- trigonal Cs$_{2}$HfF$_{6}$ (P-3m1): rVV10 V/N 19.3 Å³ per atom; vs observed: volume = 19.65 Å³/atom (diffraction)
- antifluorite Li$_{2}$Se: GGA-PBE V/N 18.1 Å³ per atom; vs observed: volume = 18.05 Å³/atom (diffraction)
- cubic Na$_{2}$WO$_{4}$: HSEsol V/N 13.3 Å³ per atom; vs observed: volume = 13.59 Å³/atom (298 K, diffraction)
- Cs2NaBiCl6 (Fm-3m): revTPSS V/N 33.1 Å³ per atom; vs observed: volume = 31.87 Å³/atom (298 K, diffraction)
- Fe7C3 (Pnma): GGA-PBEsol V/N 8.7 Å³ per atom; vs observed: volume = 9.31 Å³/atom (diffraction)
- tetragonal Li$_{2}$B$_{4}$O$_{7}$ (I4$_{1}$cd): HSEsol V/N 8.9 Å³ per atom; vs observed: volume = 8.85 Å³/atom (diffraction)
- Ti$_{3}$SiC$_{2}$ MAX phase: SCAN V/N 11.9 Å³ per atom; vs observed: volume = 11.89 Å³/atom (diffraction)
- MgCu$_{2}$ Laves phase: GGA-PBEsol V/N 13.9 Å³ per atom; vs observed: volume = 14.42 Å³/atom (diffraction)
- IrGe (Pnma): r²SCAN V/N 15.7 Å³ per atom; vs observed: volume = 15.37 Å³/atom (diffraction)
- triclinic Rb$_{2}$In$_{2}$(Te$_{4}$O$_{10}$)(TeO$_{3}$)$_{2}$ (P-1): rev-vdW-DF2 V/N 17.4 Å³ per atom; vs observed: volume = 17.27 Å³/atom (298 K, diffraction)
- monoclinic Na$_{2}$B$_{8}$O$_{13}$ (P2$_{1}$/c): rVV10 V/N 10.5 Å³ per atom; vs observed: volume = 10.47 Å³/atom (diffraction)
- trigonal Bi$_{4}$GeTe$_{7}$ (P-3m1): revTPSS V/N 33.4 Å³ per atom
- orthorhombic BaFe$_{2}$Se$_{3}$ (Pnma): B3LYP V/N 27.9 Å³ per atom; vs observed: volume = 24.50 Å³/atom (5 K, diffraction)
- tetragonal Tl$_{6}$SeI$_{4}$ (P4/mnc): PBE+D3 V/N 37.1 Å³ per atom; vs observed: volume = 37.04 Å³/atom (diffraction)
- C14 HfAl2 (P63/mmc): HSE V/N 17.2 Å³ per atom
- ScAu2 (I4/mmm): r2SCAN+D4 V/N 18.1 Å³ per atom
- BaY2CuO5 (Pnma): revPBE+D3 V/N 13.7 Å³ per atom; vs observed: volume = 13.67 Å³/atom (diffraction)
- 1T-TiTe$_{2}$ (P-3m1): PBE+D3 V/N 25.2 Å³ per atom; vs observed: volume = 26.76 Å³/atom (diffraction)
- zircon-type HoPO$_{4}$: r2SCAN+D3 V/N 11.7 Å³ per atom; vs observed: volume = 11.86 Å³/atom (diffraction)
- L21 Ni$_{2}$HfSn: r²SCAN V/N 15.1 Å³ per atom; vs observed: volume = 15.19 Å³/atom (diffraction)
- tetragonal MnSn$_{2}$ (I4/mcm): r²SCAN V/N 21.2 Å³ per atom; vs observed: volume = 19.94 Å³/atom (157 K, diffraction)
- orthorhombic Li$_{2}$GeO$_{3}$ (Cmc2$_{1}$): GGA-PBEsol V/N 10.6 Å³ per atom; vs observed: volume = 10.66 Å³/atom (diffraction)
- wolframite-type InTaO$_{4}$: GGA-PBE V/N 12.5 Å³ per atom; vs observed: volume = 11.98 Å³/atom (diffraction)
- B1 MgS: PET-MAD (a learned potential that was trained on r2SCAN), at its own relaxed structure and not DFT's V/N 17.6 Å³ per atom; vs observed: volume = 17.61 Å³/atom (diffraction)